Simulation summary

Within PBE+D3(BJ), hexagonal Hf3ReS8 in P-6m2 is found to have a volume per atom of 20.4 Å³ per atom.
monoclinic zinc metagermanate in Cm was studied in MACE-MPA-0 (machine-learned potential), where its volume per atom equals 11.4 Å³ per atom.
Within DFT-PBEsol, ScInO3 in R32 (at 6 GPa) is found to have a volume per atom of 11.8 Å³ per atom.
Measurements on unstrained NiCu2Zn (P4/mmm) find a volume of 12.01 Å³/atom (diffraction). Within DFT (r2SCAN), NiCu2Zn in P4/mmm (+1.5% uniaxial strain along [001]) is found to have a volume per atom of 11.6 Å³ per atom.
As measured, unstrained Ag2O (Pn-3m) has a volume of 17.98 Å³/atom (diffraction). Within DFT-PBEsol, cubic argentous oxide in Pn-3m (-1.6% equibiaxial strain in (001)) is found to have a volume per atom of 17.3 Å³ per atom.
Measurements on CaCl2 (Pnnm) find a volume of 28.09 Å³/atom (diffraction). CaCl2 in P42/mnm was studied in DFT-PBE, where its volume per atom equals 29.1 Å³ per atom.
Within PET-MAD-S 1.6 (machine-learned potential), orthorhombic CaCu3Zn2 in Cmmm (-3% equibiaxial strain in (010)) is found to have a volume per atom of 15.1 Å³ per atom.
tetragonal ScSnSe2I in I-4m2 was studied in RPBE+SOC, where its volume per atom equals 35.6 Å³ per atom.
Within MACE-MPA-0 (machine-learned potential), WHfO4 in Cmmm (at 8 GPa) (remark: doubtful: it relaxed to a cell whose proportions differ from the given one's by over 8%) is found to have a volume per atom of 12.2 Å³ per atom.
trigonal LiMgGa2Ge2 in P3m1 was studied in MACE-MPA-0 (machine-learned potential), where its volume per atom equals 18.8 Å³ per atom.
NaLi4VO4 in Pmmn was studied in PBE+U, where its volume per atom equals 11.4 Å³ per atom.
Within SevenNet-0 (machine-learned potential), cubic HfZr3C4 in Pm-3m (uniaxially strained by +2% along [111]) is found to have a volume per atom of 13.1 Å³ per atom.
tetragonal Al3PAs2 in I-4m2 was studied in DFT-PBEsol, where its volume per atom equals 22.0 Å³ per atom.
tetragonal In3AsSb2 in I-4m2 (+1.5% equibiaxial strain in (001)) was studied in PET-MAD-S 1.6 (machine-learned potential), where its volume per atom equals 33.1 Å³ per atom.
tetragonal Si5C4Ge in I-4m2 was studied in DFT (r2SCAN), where its volume per atom equals 11.9 Å³ per atom.
Experiment gives PbS (Fm-3m) a volume of 25.98 Å³/atom (200 K, diffraction). Within DFT (LDA), rock-salt lead sulphide is found to have a volume per atom of 25.2 Å³ per atom.
Within DFT (r2SCAN), monoclinic MgZnGe2O4 in Pm (Pm ordering, 42% unlike pairs) is found to have a volume per atom of 13.6 Å³ per atom.
Pt2Hg2O7 in Fd-3m (+2% uniaxial strain along [001]) was studied in PET-OMAD-S (machine-learned potential), where its volume per atom equals 12.0 Å³ per atom.
Within PBE+D3(BJ), orthorhombic ReSSe in Imm2 is found to have a volume per atom of 18.6 Å³ per atom.
monoclinic In6GaAlN8 in Pm (-1% equibiaxial strain in (001)) was studied in SevenNet-l3i5+D3(BJ) (machine-learned potential), where its volume per atom equals 14.4 Å³ per atom.
Within DFT-PBEsol, Al4Sb3P in P-43m is found to have a volume per atom of 26.9 Å³ per atom.
Within MACE-MPA-0+D3(BJ) (machine-learned potential), GeTiO4 in Cmmm is found to have a volume per atom of 10.0 Å³ per atom.
Within PBE+D3(BJ), orthorhombic AuInH4 in Cmmm (P = 4.5 GPa) is found to have a volume per atom of 10.5 Å³ per atom.
trigonal VNbN in P3m1 was studied in PET-OMat-S (machine-learned potential), where its volume per atom equals 12.3 Å³ per atom.